{"formula": "AgSe", "sg": "F-43m, no. 216", "case": "substitutional cadmium on the silver site (CdAg), sublattice concentration 1/16", "xc": "PBE", "lattice parameter a [Å]": 5.979, "mean dopant-site bond length (CN = 4) [Å]": 2.674, "per-atom volume change ΔV/V0 [%]": 0.759}
{"formula": "lithium nickel vanadate", "sg": "Cmcm, no. 63", "case": "substitutional cadmium on the lithium site (Cd_Li), sublattice concentration 1/4", "xc": "PBE", "lattice parameter a [Å]": 5.669, "lattice constant b [Å]": 8.679, "lattice parameter c [Å]": 6.349, "mean dopant-site bond length (CN = 4) [Å]": 2.228, "per-atom volume change ΔV/V0 [%]": 4.570}
{"formula": "half-Heusler yttrium platinum bismuth", "xc": "LDA", "lattice parameter a [Å]": 6.603, "experiment": "a = 6.64 Å (half-Heusler (MgAgAs type), single crystal, X-ray diffraction)"}
{"formula": "Al2LuScO6", "sg": "P-3m1, no. 164", "case": "substitutional chlorine on the oxygen site (ClO) (site 1 of 3), sublattice concentration 1/18", "xc": "r2SCAN", "lattice parameter a [Å]": 3.314, "lattice parameter c [Å]": 11.87, "average distance from the impurity site to its closest neighbour [Å]": 2.188, "per-atom volume change ΔV/V0 [%]": 4.406}
{"formula": "Ni2Th", "sg": "Fd-3m, no. 227", "case": "substitutional gold on the nickel site (AuNi), sublattice concentration 1/16", "xc": "r2SCAN", "lattice parameter a [Å]": 7.339, "mean dopant-site bond length (CN = 6) [Å]": 2.649, "per-atom volume change ΔV/V0 [%]": 2.332}
{"formula": "NbTa5N3", "sg": "Cm, no. 8", "xc": "PBE", "lattice parameter a [Å]": 5.308, "lattice constant b [Å]": 9.213, "lattice parameter c [Å]": 4.962, "density [g/cm^3]": 14.23, "average nearest-neighbor distance [Å]": 2.157, "lattice parameter β (conventional cell) [°]": 90.06}
{"formula": "AlGa2NAs2", "sg": "Imm2, no. 44", "xc": "PBEsol", "lattice parameter a [Å]": 3.703, "lattice constant b [Å]": 3.780, "lattice parameter c [Å]": 15.44}
{"formula": "NaTaO3", "sg": "R3c", "xc": "PBEsol", "lattice parameter a [Å]": 5.492, "lattice parameter c [Å]": 13.61, "density [g/cm^3]": 7.058, "average nearest-neighbor distance [Å]": 2.039, "shortest interatomic distance [Å]": 1.948, "experiment": "NaTaO3 (perovskite type, Pnma): density = 7.119 g/cm³ (X-ray cell volume)"}